DFT results

We ran DFT (PBEsol) on Pt2Mo-type VNi2 in Immm (-1.5% biaxial strain in the (100) plane) and found that its cell volume per atom is 10.8 Å^3/atom. Experimentally, unstrained VNi2 (Immm) has a volume of 11.57 Å³/atom (diffraction).
When KNi2Se2 in I4/mmm (+2.4% biaxial strain in the (001) plane) is calculated with DFT (PBEsol), the cell volume per atom is 19.5 Å^3/atom. Experimentally, unstrained KNi2Se2 (I4/mmm) has a volume of 20.49 Å³/atom (diffraction).